First-principles data

Calculations on AlWRu(11-20) surface in P3m1 (4.2 Å thick film) with PBEsol yield a calculated band gap of 0.00 eV.
Calculations on palladium substituting for copper in stannite Cu2CdSnTe4 (sublattice concentration 1/8) with PBEsol0 (remark: doubtful) yield a net spin magnetization integrated over the cell of 3 μ_B.
With r²SCAN, we obtain for AlBN2 in P3m1 a calculated band gap of 4.74 eV.
With r2SCAN+D3(BJ), we obtain for an ultrathin sheet of Ga2TeSe in P-3m1 (3 layers thick) a cleavage energy of 0.26 J m⁻².
Calculations on an ultrathin sheet of Pt3SSe5 in P31m (2 layers thick) with PBE (remark: doubtful) yield an electron affinity χ of 4.74 eV.
With PBEsol, we obtain for a neutral O vacancy (6-fold site) in hexagonal La2O3 in P-3m1 (under +1.5% of biaxial strain in the (0001) plane, 30-atom cell, La-rich) a formation energy E_f of 0.49 eV.
Calculations on Bi2Te3 in R-3m with SevenNet-0+D3(BJ) (machine-learned potential) yield an average volume per atom of 33.5 Å^3/atom. As measured, it has a volume of 33.87 Å³/atom (diffraction).
With PET-OMat-S (machine-learned potential), we obtain for Li3InGa(11-20) surface in R3m (9.2 Å thick film) a surface energy γ of 0.64 J m⁻².
Calculations on RbAu5 in P6/mmm with rev-vdW-DF2 (remark: doubtful) yield a density of states N(E) averaged over approximately E_F ± 0.4 eV of 0.231 states/eV per atom.
With PBE, we obtain for the (100) surface of Sr2ZrTiO6 in I4/m (8.5 Å film) a calculated lowest direct band-gap energy E_dir of 2.872 eV.
Calculations on hexagonal molybdenum phosphide(11-20) surface (4.8 Å thick film) with PET-OMAD-S (machine-learned potential) yield a surface energy γ of 2.48 J m⁻².
With r²SCAN, we obtain for Cd2Zn2SiGeS8 in C2/m (remark: doubtful) a calculated largest eigenvalue gap in the neighborhood of the Fermi level of 0.334 eV.